crystal & symmetry & case & theory & atomic volume [Å³ per atom] & expt. \\
\hline
PdAuAg$_2$ & P$\bar{3}$m1, no. 164 & - & GGA-PBEsol & 19 & - \\
Al$_5$SiS$_4$ & I4/m, no. 87 & - & PET-MAD-S 1.6 (machine-learned potential) & 17 & - \\
Hf2Zr3N4 & P-3m1 & +3% biaxial strain in the (0001) plane & GGA-PBEsol & 13 & - \\
AgCuZnSnTe$_4$ & Ama2, no. 40 & - & r²SCAN & 30 & - \\
V$_3$NbAl$_2$N$_2$ & P3m1, no. 156 & -3% biaxial strain in the (11-20) plane & GGA-PBEsol & 12 & - \\
Cu$_4$Si & I4/m, no. 87 & +0.5% uniaxial strain along [110] & r²SCAN & 12 & - \\
LiNaAl$_2$Se$_4$ & Amm2, no. 38 & - & HSE06 & 25 & - \\
In2Ga2N3As & P3m1 & +1.6% uniaxial strain along [0001] & PET-OMAD-S (machine-learned potential) & 16 & - \\
Cr$_3$AgSe$_8$ & C2/m, no. 12 & spins ferromagnetic & r²SCAN & 24 & - \\
Hg2Zn3Se2STe2 & P1 & P1 order with 59% unlike pairs & GGA-PBEsol & 26 & - \\
Cu$_2$In$_5$ & C2/m, no. 12 & - & HSE06 & 22 & - \\
C5H3I2N & Fmm2 & - & rVV10 & 16 & volume = 16.30 Å³/atom (148 K, diffraction) \\
Ba$_2$MgF$_6$ & I4/mmm, no. 139 & - & r²SCAN & 15 & - \\
La$_4$CoBi$_2$ & Cmmm, no. 65 & - & BEEF-vdW & 32 & - \\
trilithium niobate & I4/mmm, no. 139 & - & vdW-DF2 & 10 & Li3NbO4 (C2/m): volume = 9.48 Å³/atom (300 K, diffraction) \\
Hf-Ti-Ga-Al compound HfTiGa4Al6 & I-42m & - & r2SCAN+D3(BJ)-ATM & 17 & - \\